## InGaAlSb$_{3}$ [P3m1], +1% biaxial strain in the (0001) plane
AM05 results
calculated VBM–CBM gap: 0.00 eV

## Sb$_{2}$SeTe$_{2}$, 2D sheet, +1.6% biaxial strain in its plane
DFT-PBEsol results
calculated VBM–CBM gap: 0.65 eV

## LiAlS$_{2}$ [P3m1], -3% biaxial strain in the (0001) plane
GW (G0W0 from PBE) results
calculated VBM–CBM gap: 3.46 eV

## LiInPI [R3m], at 2 GPa
HSE06@PBE results
calculated VBM–CBM gap: 1.10 eV

## ordered ZnS$_{0.5}$Se$_{0.5}$ [P$\bar{4}$m2], +2% biaxial strain in the (001) plane
GW (G0W0 from PBE) results
calculated VBM–CBM gap: 2.18 eV

## InAl5As6 [Pmm2], on the lattice of GaAl5As6
DFT-PBE results
calculated VBM–CBM gap: 1.20 eV

## SeS [P1], P1 order with 33% unlike pairs
PBEsol+D3 results
calculated VBM–CBM gap: 0.64 eV

## CsGeCl$_{3}$ [R3m]
GW (G0W0 from PBE) results
calculated VBM–CBM gap: 2.52 eV

## CdCl2-type NiCl2 [R-3m]
vdW-DF-C09 results
calculated VBM–CBM gap: 0.75 eV
observed: band gap 4.7 eV (single crystal, 100 K, photoconductivity)

## Mn$_{3}$Fe$_{9}$Co$_{4}$ [Pmmm], +0.75% uniaxial strain along [001]
DFT-PBEsol results
calculated VBM–CBM gap: 0.00 eV

## B3NP2 [Imm2]
GW (G0W0 from PBE) results
calculated VBM–CBM gap: 1.53 eV

## BaGeBr$_{4}$ [P4/nmm]
rev-vdW-DF2 results
calculated VBM–CBM gap: 2.29 eV

## GeTiO3 [R-3], -3% biaxial strain in the (0001) plane, other dimensions held
rev-vdW-DF2 results
remark: doubtful
calculated VBM–CBM gap: 0.99 eV

## CdZnS2 [P3m1], -1% uniaxial strain along [0001]
DFT-PBE results
calculated VBM–CBM gap: 1.40 eV

## Na$_{4}$H$_{3}$F [Pm$\bar{3}$m], +1% uniaxial strain along [110]
HSE06@PBE results
calculated VBM–CBM gap: 4.93 eV

## wurtzite AlN [P63mc]
GW (G0W0 from PBE) results
calculated VBM–CBM gap: 5.88 eV
observed: band gap 6.1 eV